{"formula": "zinc-blende Si0.5Ge0.5", "case": "neutral Ge vacancy defect, 32-atom simulation cell", "xc": "PBE", "remark": "doubtful: the moment doesn't fit the electron count, so bands are partly filled on this k-mesh", "calculated HOMO-LUMO gap [eV]": 0.000}
{"formula": "cubic cobalt monogermanide", "case": "(001) surface, d_slab = 9.3 Å", "xc": "LAK", "work function Φ [eV]": 4.45}
{"formula": "Cd3Se2S", "sg": "No. 36", "case": "(010) surface, d_slab = 3.7 Å", "xc": "HSE06@PBE", "calculated energy gap [eV]": 2.66}
{"formula": "Sn2SiGeO8", "sg": "No. 71", "xc": "PBEsol", "excess enthalpy over a mechanical mixture of Cmmm SnGeO4 and Cmmm SnSiO4 [meV atom⁻¹]": 2.774, "orientationally averaged effective hole mass (harmonic average) [m0]": 1.370}
{"formula": "germanium monophosphide (GeP)", "sg": "No. 12", "expt.": "volume 20.75 Å³/atom (90 K, diffraction)", "xc": "PBE+D3(BJ)", "average volume per atom [Å³ per atom]": 19.8}
{"formula": "post-perovskite CaRhO3", "case": "N-on-O substitution (4-fold site), doped with 16.7% nitrogen", "xc": "r2SCAN", "density of states within about 0.4 eV of the Fermi energy [states/eV per atom]": 0.217, "spin polarization P close to the Fermi level [%]": 27.09, "total spin moment per cell [μ_B]": 0.984, "maximum site-projected spin moment [μ_B]": 0.289}
{"formula": "HfTaSe2Te2", "sg": "No. 6", "case": "freestanding sheet, number of layers: 2", "xc": "PBEsol", "density of states within about 0.2 eV of the Fermi energy [states/eV per atom]": 0.478}
{"formula": "ordered Sn0.125Si0.375Ge0.5", "sg": "No. 156", "case": "Bi-on-Ge substitution (site 2 of 4), 1 in every 16 substituted", "xc": "PBE", "density of states within about 0.4 eV of the Fermi energy [states/eV per atom]": 0.162}
{"formula": "red copper oxide (Cu2O)", "sg": "No. 134", "case": "P-on-O substitution, +0.8% biaxial strain in the (001) plane, 1/8 doping", "xc": "revPBE", "remark": "doubtful: it includes the strain energy of another functional's geometry", "substitutional energy [eV]": 1.69}
{"formula": "hafnium germanate (HfGeO4)", "sg": "No. 119", "expt.": "HfGeO4 (I41/a): volume 10.34 Å³/atom (diffraction)", "xc": "SevenNet-0 (machine-learned potential)", "average volume per atom [Å³ per atom]": 12.7}
{"formula": "HfZr2TiSi4", "sg": "No. 6", "case": "W-on-Zr substitution (site 1 of 2), 1 in every 8 substituted", "xc": "r²SCAN+SOC", "density of states within about 0.4 eV of the Fermi energy [states/eV per atom]": 0.338}
{"formula": "Hg2Zn3S2Te3", "sg": "No. 8", "case": "Cu-on-Zn substitution (site 1 of 3), 1 in every 9 substituted", "xc": "LDA", "remark": "doubtful: it includes the strain energy of another functional's geometry", "substitutional energy [eV]": 0.93}